Simulation summary

compound	space group	system	functional	remark	result	observed
Ni2AsSe	P-6m2	spin-orbit: if heavy	phonons alone in r2SCAN, at 300 K	-	resistivity due to electron-phonon scattering at room temperature 25.12 μΩ-cm; electron MFP at room temperature (r²SCAN, incl. SOC correction if any) 4.4 nm	-
antifluorite dilithium telluride	-	-	r2SCAN+rVV10	-	compression modulus 28 GPa	-
TaZn2N3	Imm2	gap: HSE06, wavelength: 589, thickness: 500	an independent-particle absorption spectrum (r2SCAN, shifted to HSE06's gap)	-	theoretical blueshift of the optical absorption onset from the electronic band gap 0.12 eV; real refractive index (589 nm) 2.58; Δn(589 nm) 0.141	-
OsMo4Si3	I4/mcm	-	r2SCAN meta-GGA	-	volume 14 Å3/atom	-
Ru2Fe7Si9	P-3m1	-	r2SCAN meta-GGA	-	volume 11 Å3/atom	-
Er3Fe2C3	Pnma	-	r2SCAN meta-GGA	4f levels left out	theoretical electronic band gap 0.0 eV	-
TiLuLiO4	Pnma	-	r2SCAN meta-GGA	-	formation enthalpy -3.2 eV per atom	-
InK2RbAs2	Pbcm	-	r2SCAN+rVV10	-	mass per unit volume 3.54 g/cc; formation energy ΔEcp relative to the most competing phases 0 meV atom⁻¹; cohesive energy (E_coh) 2.51 eV per atom	-
β-NaFeO2-type magnesium silicon nitride	-	-	HSE06 hybrid DFT	-	theoretical minimum direct band gap 6.00 eV; mass per unit volume 3.16 g/cc; formation energy ΔEcp relative to the most competing phases -215 meV atom⁻¹	density = 3140 kg/m³ (ceramic, 300 K); MgSiN2 (Pna21): smallest direct gap = 6.35 eV (film, optical transmittance)
NbTaBaO6	P-3	-	r2SCANh	-	theoretical minimum direct band gap 5.37 eV; theoretical Eg (with SOC) 5.14 eV; mass per unit volume 6.00 g/cc; formation energy ΔEcp relative to the most competing phases 13 meV atom⁻¹	-
NbOF	P63mc	-	r2SCAN+rVV10 with independent particles and HSE06's gap	-	difference in optical absorption threshold between polarizations 1.31 eV; high-frequency dielectric constant ε∞ in the independent-particle approximation 8.35; photovoltaic efficiency limit for an absorber thickness of 500 nm 24.9 %; α(589 nm) 24.73 per μm	-
RhLi3	Pnma	-	r2SCAN meta-GGA	-	net spin moment 0.0 Bohr magnetons per atom	-
Ta2Ca3N4	P-3m1	-	r2SCAN, for the best-conducting or the mean polarisation	above a zero of ε1 at 2.54 eV that is too damped to count	lowest plasmon energy ħω_p (highest-conductivity or averaged polarization) 13.74 eV	-
Al2InTlAs4	I-4	wavelength: 630, thickness: 600, diameter: 10, bias: 0.5, gap: HSE06, bands: semilocal	a photodiode's simulation (drift-diffusion, with HSE06's gap and AMSET on r2SCAN's bands)	-	photodetector bandwidth 62.42 GHz; quantum efficiency η at λ = 630 nm 98 %; bandwidth-efficiency product (BEP) 60.99 GHz; photodiode saturation current density 8766.1 A/cm²	-
Al7YN8	Cm	-	r2SCAN meta-GGA	-	largest principal value of the r2SCAN BTE lattice thermal conductivity tensor at room temperature 42.90 W/(m K)	-
silver indium disulfide	R-3m	-	r2SCAN, of the electrons alone, at long wavelengths	-	optical anisotropy Δn 0.008; refractive index (RI) 3.073	AgInS2 (chalcopyrite, I-42d): refractive index = 2.5
PtFeKO4	P2/m	-	r2SCAN+U	-	modulus of elasticity in shear 41 GPa; Young's modulus 105 GPa	-
In16Mn7CdO32	C2	-	r2SCAN+U	-	formation enthalpy -1.9 eV per atom	-
Sc4Ca6Li2O11	P-3m1	-	r2SCAN meta-GGA	the magnetic order is undecided	net spin moment 0.0 Bohr magnetons per atom	-
osarsite (OsAsS)	P21/c	temperature: 300	HSE06 hybrid DFT	-	phonon thermal conductivity along c at room temperature from Boltzmann transport calculations with the HSE06 hybrid functional 49.39 W/(m K)	-
Cs2CdGeO4	Pca21	-	r2SCAN+rVV10	-	mass per unit volume 5.57 g/cc; formation energy ΔEcp relative to the most competing phases 4 meV atom⁻¹; cohesive energy (E_coh) 4.08 eV per atom	-
Mn3CoB4	Pm	-	r2SCAN meta-GGA	-	compression modulus 260 GPa	-
NaCaLa6Al12Th8Si12O20	R-3m	-	r2SCAN meta-GGA	-	formation enthalpy -2.2 eV per atom	-
CaPb3Te4	Pm-3m	temperature: 600, bands: hse06, carriers: holes, doping: 19	phonons at Γ and the response to a field (r2SCAN+rVV10)	-	ε_static as supplied to AMSET 126.3; effective phonon energy for polar optical scattering 14 meV	-